Rh₅Zn in P4/mmm, No. 123, +1.6% biaxial strain in the (001) plane by DFT-HSE06 -> density of electronic states g(E) within roughly 0.2 eV on either side of the Fermi level 0.839 states/eV per atom, strain energy 7.225 meV atom⁻¹, half-trace of the in-plane stress tensor (compression negative) 4.973 GPa
In2GaAl2Sb5 in R3m by PET-MAD-S 1.6 (machine-learned potential) -> volume per atom 32 Å^3/atom
Ti₄N₄At₃Br in Fmm2, No. 42 by HSE06+D3(BJ) -> formation energy -1.4 eV per atom
Al₃AsSb₂ in P3m1, No. 156 by DFT-PBEsol -> hole effective mass (harmonic mean over directions) 0.182 m0, GH 31.26 GPa, VRH Young's modulus 79.54 GPa, elastic stiffness constant C11 104.7 GPa, elastic stiffness constant C12 36.75 GPa
AuCuHgSiS₄ in I-4, No. 82 by PET-OMAD-S (machine-learned potential) -> volume per atom 20 Å^3/atom
K₂Li₄BiAs in Pmm2, No. 25 by r2SCAN+SOC -> formation energy -0.6 eV per atom
half-Heusler TaIrGe, +2% biaxial strain in the (110) plane by DFT-HSE06 -> computed Eg^dir 2.160 eV
HfSn5Se12 in C2 by SG4 (remark: doubtful: it relaxed to a cell whose proportions differ from the given one's by over 8%) -> hole effective mass (harmonic mean over directions) 1.918 m0, formation energy referenced to the Fdd2 phases of SnSe₂ and HfSe₂ 43.66 meV atom⁻¹
LuVSe₄ in I4₁/a, No. 88 by DFT-PBEsol -> formation energy -0.8 eV per atom
In2GaSb3 in Imm2 by PET-OMAD-S (machine-learned potential) -> formation energy -0.1 eV per atom
Mg₆GeO₈ in Fm-3m, No. 225, -3% biaxial strain in the (001) plane by DFT-r2SCAN -> strain energy 19.84 meV atom⁻¹, half-trace of the in-plane stress tensor (compression negative) -11.21 GPa
cubic GaN, +1.2% biaxial strain in the (110) plane by DFT-PBEsol -> volume per atom 12 Å^3/atom [measured: unstrained GaN (P63mc): volume = 11.52 Å³/atom (diffraction)]